First-principles data

1. KScSe2 (space group R-3m): r2SCAN lattice constant a 3.995 Å, unit-cell parameter c 22.66 Å
2. Mg11ZnSc (space group C2/m): r2SCAN lattice constant a 5.710 Å, lattice parameter b 14.25 Å, unit-cell parameter c 7.558 Å
3. Cr4VTe8 (space group P-3m1), Cd substituting for Cr (8-fold site), 1 in 8: PBEsol lattice constant a 7.803 Å, unit-cell parameter c 6.090 Å, average distance from the dopant site to its 8 nearest neighbors 2.954 Å, relative change in mean atomic volume 4.641 %
4. Ti2FeIr2PdAl2 (space group P-4m2), Ru substituting for Ir (8-fold site), 1 in 8: r2SCAN lattice constant a 4.239 Å, unit-cell parameter c 6.201 Å, average distance from the dopant site to its 8 nearest neighbors 2.579 Å, relative change in mean atomic volume -0.464 %
5. Ca2IrNi4Sb3 (space group C222), Cu substituting for Ni (site 3 of 3), 1 in 12: r2SCAN lattice constant a 5.940 Å, lattice parameter b 5.903 Å, unit-cell parameter c 10.54 Å, average distance from the dopant site to its 5 nearest neighbors 2.569 Å, relative change in mean atomic volume 0.355 %
6. InGa3PSb3 (space group R3m): r2SCAN lattice constant a 8.572 Å, unit-cell parameter c 10.55 Å
7. Ti2Si3 (space group Fmmm), As substituting for Si (site 1 of 2), 1 in 18: r2SCAN lattice constant a 6.943 Å, lattice parameter b 7.028 Å, unit-cell parameter c 12.09 Å, average distance from the dopant site to its 10 nearest neighbors 2.723 Å, relative change in mean atomic volume 0.768 %
8. Nb3Au (space group P4/mmm): r2SCAN lattice constant a 3.382 Å, unit-cell parameter c 6.231 Å
9. Nb3Mn8Si (space group P3m1): r2SCAN (remark: doubtful) lattice constant a 4.938 Å, unit-cell parameter c 7.727 Å
10. Pt5NiAs (space group Pmmm): PBEsol lattice constant a 3.857 Å, lattice parameter b 3.859 Å, unit-cell parameter c 7.142 Å
11. GaBPSb (space group P3m1): r2SCAN lattice constant a 3.755 Å, unit-cell parameter c 6.291 Å
12. LaAu (space group Pnma): r2SCAN lattice constant a 7.629 Å, lattice parameter b 4.872 Å, unit-cell parameter c 5.939 Å, density ρ 10.11 g/cm^3, mean nearest-neighbor separation 3.120 Å, separation of the closest pair of atoms 3.090 Å [experimental value: a = 7.605 Å (single crystal, 295 K, single-crystal X-ray diffraction, on the paper's own axes)]